Computed values

| compound | space group | system | observed | functional | V/N [Å³ per atom] |
|---|---|---|---|---|---|
| tetragonal CaFe2PAs | No. 107 | - | - | MACE-MPA-0 (machine-learned potential) | 15.4 |
| Cr | Im-3m | - | volume 11.99 Å³/atom (diffraction) | PBEsol | 11.1 |
| monoclinic MgZnO2 | No. 8 | 2 GPa | - | PBEsol | 11.7 |
| orthorhombic RuCoNiSi6 | No. 44 | 4 GPa | - | PBE | 13.4 |
| WCrGe2Si2 | Amm2 | +3% biaxial strain in the (001) plane | - | PBE | 14.5 |
| monoclinic InSe | - | - | - | optB86b-vdW | 26.4 |
| rhombohedral AlB2N3 | No. 167 | - | - | rev-vdW-DF2 | 10.3 |
| HfSi2O6 | C222 | - | - | PET-OMat-S+D3(BJ) (machine-learned potential) | 17.0 |
| monoclinic Ge3Si13 | No. 8 | biaxial ε∥ = +0.8%, (001) plane | - | PET-OMAD-S (machine-learned potential) | 20.7 |
| AlB5P6 | P-6m2 | - | - | GFN1-xTB (tight binding) | 17.7 |
| orthorhombic Se2MoO9 | No. 65 | - | - | PET-OMAD-S (machine-learned potential) | 13.0 |
| tetragonal ZrCoAs | No. 129 | - | - | RPBE | 18.4 |